DFT results

rev-vdW-DF2 predicts that GeBiSb3Te7 in P3m1 (+2% biaxial strain in the (0001) plane) has an average volume per atom of 32.6 Å³ per atom. PBE gives palladium indium antimonide (Pd<sub>2</sub>InSb) in No. 51 (biaxially strained by -1% in the (010) plane) an average volume per atom of 20.7 Å³ per atom. PET-OMat-S (machine-learned potential) gives AlTaC2 in P63mc an average volume per atom of 13.3 Å³ per atom. EAM (force field) gives Ni2Cu3 in C2/m (-3% uniaxial strain along [100]) an average volume per atom of 11.4 Å³ per atom. Experimentally, unstrained Ca2RuO4 (Pbca) has a volume of 12.69 Å³/atom (diffraction). SevenNet-0 (machine-learned potential) predicts that Ca<sub>2</sub>RuO<sub>4</sub> (dicalcium ruthenate) in No. 64 (uniaxial [010] strain of -1.5%) has an average volume per atom of 12.8 Å³ per atom. r²SCAN gives ordered W<sub>0.25</sub>Mo<sub>0.75</sub> in No. 65 (uniaxial [010] strain of -3%) an average volume per atom of 15.6 Å³ per atom. PBE+D3(BJ) predicts that MoSSeTe<sub>2</sub>W in No. 31 (biaxially strained by +2.4% in the (010) plane) has an average volume per atom of 22.1 Å³ per atom. PET-MAD-S 1.6 (machine-learned potential) predicts that ordered Sn<sub>1.5</sub>Ge<sub>1.5</sub>N<sub>4</sub> in No. 6 has an average volume per atom of 14.4 Å³ per atom. In experiments on Mn3GaN (Pm-3m), the volume is 11.85 Å³/atom (diffraction). PBEsol predicts that Mn3GaN in P4/mmm (remark: not the ground state) has an average volume per atom of 10.5 Å³ per atom. MACE-MPA-0+D3(BJ) (machine-learned potential) predicts that HfPtS<sub>2</sub>Se<sub>2</sub> in No. 156 (uniaxial [1-100] strain of +2%) has an average volume per atom of 21.6 Å³ per atom. Experimentally, Ta (Im-3m) has a volume of 18.06 Å³/atom (diffraction). WC predicts that Ta in Im-3m has an average volume per atom of 17.8 Å³ per atom. PBE predicts that the Ba-Fe-Al compound BaFe<sub>2</sub>Al<sub>9</sub> in No. 191 (biaxially strained by -1.5% in the (0001) plane) has an average volume per atom of 17.9 Å³ per atom. CHGNet 0.3.0 (machine-learned potential) predicts that lanthanum yttrium oxide (LaY<sub>3</sub>O<sub>6</sub>) in No. 146 (biaxially strained by -0.5% in the (0001) plane) has an average volume per atom of 15.6 Å³ per atom. AM05 gives SbSe in No. 225 an average volume per atom of 25.8 Å³ per atom. PBE gives indium gallium aluminum oxide (In<sub>2</sub>GaAlO<sub>6</sub>) in No. 187 (uniaxial [0001] strain of +0.75%) an average volume per atom of 11.8 Å³ per atom. MACE-MPA-0 (machine-learned potential) predicts that ZrNbSi2 in Pmmm has an average volume per atom of 16.9 Å³ per atom.